DFT results

compound & symmetry & system & functional & remark & result & lab value \\
\hline
PtAl & P4/mmm & - & DFT-LDA & doubtful: it includes the strain energy of another functional's geometry & formation energy from the elements -0.93 eV/atom & PtAl (P213): formation enthalpy -199.9 kJ/mol (quoted from the de Boer and Pretorius compilations) \\
CeLaSb₂Te₂ & P4mm & neutral antisite lanthanum on the cerium sublattice (La(Ce)), 24-atom supercell, referenced to the pure elements & DFT (PBEsol) & - & ΔEf -0.48 eV & - \\
(001) alpha-PbO2-type tin dioxide surface & - & 7.9 Å thin film & HSE06@PBE & - & electron affinity (EA) 6.37 eV & SnO2 (P42/mnm): electron affinity 4.9 eV \\
PdAuSn₈ & C222 & - & DFT (PBE) & - & volume per atom 25.5 Å^3/atom & - \\
LiPd₂Sn & - & slab cut parallel to the (110) plane, t ≈ 9 Å, outermost Sn atoms replaced with Zn & DFT (PBE) & - & E_vac − EF 3.97 eV & - \\
MgSn5O6 & Pmm2 & sheet, 2 layers & HSE06@PBE & doubtful & electron affinity (EA) 3.47 eV & - \\
(110) RuCuAl₂ surface & Cmme & 4.3 Å thin film & DFT (PBE) & - & mean nearest-neighbour (NN) spacing 2.499 Å; separation of the film's two opposite outermost atomic planes 2.399 Å; shortest interatomic contact 2.452 Å & - \\
SnPtS₂TeSe & - & 2D sheet & DFT (PBEsol) & - & E_vac − E_VBM 4.96 eV & - \\
Zn₂SnGeN₄ & Pc & neutral nitrogen vacancy defect (Vac(N)) (site 1 of 4), 32-atom supercell, referenced to the pure elements & DFT (PBE) & - & ΔEf 1.75 eV & - \\
In2GaSb3 & P3m1 & under +2% of biaxial strain in the (0001) plane ({111} on the underlying cubic axes) & DFT (PBEsol) & doubtful & mean density of states in a window of roughly ±0.4 eV centred on EF 0.067 states/eV per atom & - \\
TiGe₂O₆ & C2 & - & rigid-ion Morse (force field) & - & bulk elastic modulus 5 GPa & - \\
(001) B1 lead sulfide surface & - & 11.8 Å thin film & LAK & - & electron affinity (EA) 2.58 eV & PbS (Fm-3m): electron affinity 4.6 eV (300 K) \\
In₆P₄SbAs & C222 & - & r2SCAN meta-GGA & - & ρ_calc 5.055 g/cm³; mean nearest-neighbour (NN) spacing 2.597 Å; unit cell dimension a 6.049 Å; unit-cell edge length b 18.13 Å; c-axis lattice parameter 6.048 Å; mean bond length at the As site for 4-fold coordination 2.635 Å & - \\
tetragonal BiOI & P4/nmm & Cd substituting for Bi, 1 in 8 & PBE+D3(BJ) & - & unit cell dimension a 3.969 Å; c-axis lattice parameter 9.308 Å; ⟨d⟩ from the doped site to its 4 NNs 2.392 Å; relative change in volume per atom 0.406 % & - \\
SiGe2N4 & P21/m & - & DFT (PBE) & - & volume per atom 12.0 Å^3/atom & - \\
Ac2O2BrCl & P4mm & Se substituting for Cl, 1 in 4 & r2SCANh+D4 & - & computed max. energy gap near EF 3.447 eV; computed occupied-unoccupied gap 1.302 eV; net spin magnetization integrated over the cell 1 Bohr magnetons; largest single-site spin moment (m_max) 0.666 Bohr magnetons & - \\
(112̄0) δ-tungsten mononitride surface & - & 5.7 Å thin film & DFT (PBE) & doubtful: it includes the strain energy of another functional's geometry & surface energy per unit area 1.76 J/m^2 & - \\
(112̄0) aluminum hydride surface & R3̄c & 4.5 Å thin film & PBE0@PBE & - & computed band gap Eg 4.83 eV & bulk AlH3 (R-3c): optical gap 3.72 eV (powder, UV-vis diffuse reflectance absorption edge) \\
YLuSc₂O₆ & R3 & - & DFT-LDA & doubtful: it includes the strain energy of another functional's geometry & ΔE_mix vs. R3 YSc₃O₆ and R3 YLu₃O₆ 11.84 meV atom⁻¹ & - \\
HfSeTe & P3m1 & sheet, 4 layers & vdW-DF-C09 & doubtful & E_vac − EF 4.97 eV & - \\
(110) Sc₄InN₅ surface & C2/m & 12.1 Å thin film & DFT (PBEsol) & - & mean nearest-neighbour (NN) spacing 2.112 Å; separation of the film's two opposite outermost atomic planes 11.31 Å; shortest interatomic contact 1.918 Å & - \\
zirconium titanate & P2/c & - & DFT (PBE) & - & volume per atom 13.1 Å^3/atom & - \\
(112̄0) AlInCO surface & P3m1 & 6.9 Å thin film & DFT (PBEsol) & - & electron affinity (EA) 4.76 eV & - \\
PtPdSi & P31m & neutral palladium vacancy defect (Vac(Pd)), calculated in a cell of 27 atoms & DFT-LDA & - & mean density of states in a window of roughly ±0.4 eV centred on EF 0.220 states/eV per atom & - \\